According to Boltzmann equation in the hybrid HSE06, trigonal barium manganese niobium oxide Ba3MnNb2O9 (P-3m1) (remark: without scattering by spins) has a ratio of κL along the most conductive direction to that along the least conductive at room temperature (Boltzmann transport, HSE06) of 1.24, a phonon thermal conductivity κph in the direction where it is lowest, from the Boltzmann equation with HSE06 at room temperature of 2.87 W/mK, a mean phonon thermal conductivity at room temperature from Boltzmann transport with the HSE06 hybrid functional of 3.32 W/mK and an orientation-averaged phonon thermal conductivity at room temperature for a crystallite size of 50 nm, calculated with the HSE06 hybrid functional of 2.5 W/mK.
At the Boltzmann equation in the hybrid HSE06 level, tetragonal HfSiO4 (I41/amd) shows a ratio of κL along the most conductive direction to that along the least conductive at room temperature (Boltzmann transport, HSE06) of 1.18, a phonon thermal conductivity κph in the direction where it is lowest, from the Boltzmann equation with HSE06 at room temperature of 18.85 W/mK, a mean phonon Γ/ω (HSE06, 300 K) of 1.0 % and a κl,avg (HSE06, T = 300 K) of 19.97 W/mK. Experiment gives it a thermal conductivity of 13.3 W/(m K) (polycrystal, 97.6% dense, 303 K, laser flash and hot disk).
According to Boltzmann equation in the hybrid HSE06, monoclinic PtCu2Y2Sr2BaO10 (Cm) (remark: without scattering by spins) has a ratio of κL along the most conductive direction to that along the least conductive at room temperature (Boltzmann transport, HSE06) of 1.58, a phonon thermal conductivity κph in the direction where it is lowest, from the Boltzmann equation with HSE06 at room temperature of 1.53 W/mK and a κl,avg (HSE06, T = 300 K) of 2.09 W/mK.
According to Boltzmann equation in the hybrid HSE06, orthorhombic zirconium molybdenum nitride ZrMoN2 (Pnma) (remark: without scattering by electrons; metallic, and in good metals electrons carry most of the heat; the lattice part leaves out scattering by electrons, so may be too high) has a ratio of κL along the most conductive direction to that along the least conductive at room temperature (Boltzmann transport, HSE06) of 1.93, a phonon thermal conductivity κph at room temperature in the direction of poorest heat conduction, calculated with HSE06 of 6.06 W/mK and a mean phonon thermal conductivity at room temperature from Boltzmann transport with the HSE06 hybrid functional of 7.98 W/mK.
At the Boltzmann equation in the hybrid HSE06 level, Gd2ZnTiO6 (P21/c) (remark: without scattering by spins) shows a ratio of κL along the most conductive direction to that along the least conductive at room temperature (Boltzmann transport, HSE06) of 1.17, a phonon thermal conductivity κph in the direction where it is lowest, from the Boltzmann equation with HSE06 at room temperature of 3.08 W/mK and a κl,avg (HSE06, T = 300 K) of 3.35 W/mK.
At the Boltzmann equation in the hybrid HSE06 level, orthorhombic gadolinium gallium oxide Gd3GaO6 (Cmc21) (remark: without scattering by spins) shows a ratio of κL along the most conductive direction to that along the least conductive at room temperature (Boltzmann transport, HSE06) of 1.65, a phonon thermal conductivity κph at room temperature in the direction of poorest heat conduction, calculated with HSE06 of 3.16 W/mK and a mean phonon thermal conductivity at room temperature from Boltzmann transport with the HSE06 hybrid functional of 4.14 W/mK. In the lab, it shows a thermal conductivity of 3.2 W/(m K) (polycrystal, 98% dense, 295 K, laser flash).
According to Boltzmann equation in the hybrid HSE06, inverse spinel NiFe2O4 (Imma) (remark: without scattering by spins) has a ratio of κL along the most conductive direction to that along the least conductive at room temperature (Boltzmann transport, HSE06) of 1.07, a phonon thermal conductivity κph in the direction where it is lowest, from the Boltzmann equation with HSE06 at room temperature of 26.58 W/mK and a κl,avg (HSE06, T = 300 K) of 27.51 W/mK. In the lab, NiFe2O4 (Fd-3m) shows a thermal conductivity of 12.3 W/(m K) (polycrystal, 93.3% dense, 300 K, laser flash diffusivity).
At the Boltzmann equation in the hybrid HSE06 level, monoclinic Cu2GeS3 shows a ratio of κL along the most conductive direction to that along the least conductive at room temperature (Boltzmann transport, HSE06) of 1.27, a phonon thermal conductivity κph in the direction where it is lowest, from the Boltzmann equation with HSE06 at room temperature of 3.52 W/mK, a mean phonon Γ/ω (HSE06, 300 K) of 4.3 % and a mean phonon thermal conductivity at room temperature from Boltzmann transport with the HSE06 hybrid functional of 3.90 W/mK. In experiments on it, the thermal conductivity is 1.2 W/(m K) (polycrystal, 298 K).
At the Boltzmann equation in the hybrid HSE06+D3 level, rhombohedral BiSbSeBr (R-3m) (remark: k-mesh untested) shows a ratio of κL along the most conductive direction to that along the least conductive at room temperature (Boltzmann transport, HSE06) of 5.87, a phonon thermal conductivity κph in the direction where it is lowest, from the Boltzmann equation with HSE06 at room temperature of 0.56 W/mK and a κl,avg (HSE06, T = 300 K) of 2.39 W/mK.
At the Boltzmann equation in the hybrid HSE06 level, Ni-diopside (NiCaSi2O6) (remark: without scattering by spins) shows a ratio of κL along the most conductive direction to that along the least conductive at room temperature (Boltzmann transport, HSE06) of 1.83, a phonon thermal conductivity κph at room temperature in the direction of poorest heat conduction, calculated with HSE06 of 5.36 W/mK and a mean phonon thermal conductivity at room temperature from Boltzmann transport with the HSE06 hybrid functional of 7.01 W/mK.
According to Boltzmann equation in the hybrid HSE06, orthorhombic NiSeO4 (Cmcm) (remark: without scattering by spins) has a ratio of κL along the most conductive direction to that along the least conductive at room temperature (Boltzmann transport, HSE06) of 1.45, a phonon thermal conductivity κph in the direction where it is lowest, from the Boltzmann equation with HSE06 at room temperature of 6.55 W/mK and a mean phonon thermal conductivity at room temperature from Boltzmann transport with the HSE06 hybrid functional of 8.02 W/mK.
According to Boltzmann equation in the hybrid HSE06, tetragonal silver gallium aluminum telluride Ag2GaAlTe4 (I-4) has a ratio of κL along the most conductive direction to that along the least conductive at room temperature (Boltzmann transport, HSE06) of 1.04, a phonon thermal conductivity κph in the direction where it is lowest, from the Boltzmann equation with HSE06 at room temperature of 1.95 W/mK, an avg. phonon linewidth/frequency (300 K, BTE, HSE06) of 2.36 % and a κl,avg (HSE06, T = 300 K) of 2 W/mK.
At the Boltzmann equation in the hybrid HSE06 level, triclinic lithium nickel oxide Li3Ni5O10 (P1) (remark: without scattering by spins, k-mesh untested) shows a ratio of κL along the most conductive direction to that along the least conductive at room temperature (Boltzmann transport, HSE06) of 5.47, a phonon thermal conductivity κph in the direction where it is lowest, from the Boltzmann equation with HSE06 at room temperature of 2.44 W/mK and a κl,avg (HSE06, T = 300 K) of 9.3 W/mK.
According to Boltzmann equation in the hybrid HSE06, triclinic strontium iron nitride SrFeN2 (P-1) (remark: without scattering by spins) has a ratio of κL along the most conductive direction to that along the least conductive at room temperature (Boltzmann transport, HSE06) of 1.45, a phonon thermal conductivity κph in the direction where it is lowest, from the Boltzmann equation with HSE06 at room temperature of 2.20 W/mK, a mean phonon thermal conductivity at room temperature from Boltzmann transport with the HSE06 hybrid functional of 2.72 W/mK and an orientation-averaged phonon thermal conductivity at room temperature for a crystallite size of 50 nm, calculated with the HSE06 hybrid functional of 1.9 W/mK.
At the Boltzmann equation in the hybrid HSE06 level, Rb2NaCrF6 (Fm-3m) (remark: without scattering by spins) shows a ratio of κL along the most conductive direction to that along the least conductive at room temperature (Boltzmann transport, HSE06) of 1.00, a phonon thermal conductivity κph in the direction where it is lowest, from the Boltzmann equation with HSE06 at room temperature of 2.03 W/mK and a κl,avg (HSE06, T = 300 K) of 2 W/mK.
According to Boltzmann equation in the hybrid HSE06, orthorhombic NiLiPO4 (Cmcm) (remark: without scattering by spins) has a ratio of κL along the most conductive direction to that along the least conductive at room temperature (Boltzmann transport, HSE06) of 1.09, a phonon thermal conductivity κph at room temperature in the direction of poorest heat conduction, calculated with HSE06 of 7.80 W/mK and a mean phonon thermal conductivity at room temperature from Boltzmann transport with the HSE06 hybrid functional of 8.20 W/mK.